Computed values

Crystal  Symmetry  Case  Theory  Volume [Å³ per atom]  experimental value
Ir$_{4}$PtNi  #6  -  MACE-MPA-0 (machine-learned potential)  14.1  -
InAl$_{5}$P$_{3}$Sb$_{3}$  #156  (0001) in-plane biaxial strain of -1.6%  DFT (r2SCAN)  25.0  -
wurtzite-derived Mg$_{2}$PN$_{3}$  -  [001] axis strained uniaxially by +0.75%  MACE-MPA-0 (machine-learned potential)  11.1  unstrained Mg2PN3 (Cmc21): volume 10.87 Å³/atom (diffraction)
Cu$_{2}$ZnGeSe$_{4}$  #31  (100) in-plane biaxial strain of -1.6%  DFT (PBEsol)  21.1  unstrained Cu2ZnGeSe4 (I-42m): volume 21.73 Å³/atom (diffraction)
Ge$_{3}$PbC$_{6}$  #160  -  r2SCAN+rVV10  12.0  -
HfIrFeB$_{2}$  #119  -  HISS  11.3  -
C$_{34}$H$_{20}$F$_{4}$O$_{2}$  #2  at 3 GPa  r2SCAN+D3(BJ)  8.5  C34H20F4O2 (P-1) at ambient pressure: volume 10.09 Å³/atom (93 K, diffraction)
BiSb3S2Se2Te2  Cm  -  rev-vdW-DF2  28.6  -